Crystal, Symmetry, Method, Remark, Result, lab value
KPbBr3, R3c, r²SCAN+rVV10 shifted to the HSE06 gap, -, static refractive index n(0) 1.99; clamped-ion dielectric permittivity ε(∞) 3.95; n(589 nm) 2.09; static electronic birefringence 0.021; 589 nm birefringence 0.024; Abbe number 12, -
Sc5GeSb2, Pnma, DFT-r2SCAN, -, total spin moment M_spin with spin–orbit coupling (SOC) 1.39 μB per formula unit, -
Ba2PdH4, Pnma, DFT-r2SCAN, -, ratio of bulk modulus to shear modulus 1.73; longitudinal acoustic velocity 3.65 km s⁻¹; shear-wave speed cs 2.08 km s⁻¹; average speed of sound 2.31 km s⁻¹; θD 268 K; minimum lattice thermal conductivity κ_min 0.66 W m-1 K-1, -
Nb2Ni3Pt4, C2/m, DFT-r2SCAN, -, electronic density of states at the Fermi level N(EF) 0.61 per eV per atom, -
Cs4V2S7, C2/m, r²SCAN+rVV10, -, V/N 32.9 Å3/atom, -
Mg3O7C2, "I-42m, tetragonal", DFT-r2SCAN, -, energy above the convex hull 103 meV atom⁻¹; energy of cohesion 5.59 eV/atom; crystallographic density Dx 2.20 g/cm3, -
Dy3S2Cl5, "Pnma, orthorhombic", DFT-r2SCAN, -, 5d orbital population per Dy atom (occupied states) 1.7; 3p orbital population per S atom (occupied states) 4.7; VBM-referenced center of mass of the occupied S 3p partial DOS -1.27 eV; 3p orbital population per Cl atom (occupied states) 5.4; VBM-referenced center of mass of the occupied Cl 3p partial DOS -2.75 eV, -
lanthanum indium germanide (La5In4Ge), "P4/mmm, tetragonal", DFT-r2SCAN, -, interband contribution to ε2 at 0.5 eV 39; interband contribution to ε2 at 0.75 eV 40; interband contribution to ε2 at 1 eV 48; interband contribution to ε2 at 1.25 eV 37; interband contribution to ε2 at 1.5 eV 30; interband contribution to ε2 at 2 eV 23, -
NbW intermetallic, "Cmmm, orthorhombic", DFT-r2SCAN, -, avg. Bader charge (Nb) 0.50 e; avg. Bader charge (W) -0.50 e, -
Hf2Ni intermetallic, "I4/mcm, tetragonal", DFT-r2SCAN, -, V/N 17.7 Å3/atom, volume = 17.95 Å³/atom (diffraction)
terbium manganese oxide (Tb5Mn2O12), "C2/m, monoclinic", DFT-HSE06, 4f levels left out, calculated Eg 0.19 eV, -
BaHCl, "P4/nmm, tetragonal", r²SCAN+SOC, -, r2SCAN+SOC band gap 3.79 eV, -